{"compound": "KNbSe2", "space_group": "P63/mmc, no. 194", "experiment": "volume = 22.34 Å³/atom (diffraction)", "method": "HSE06+D3", "mean atomic volume [A^3/atom]": 21.3}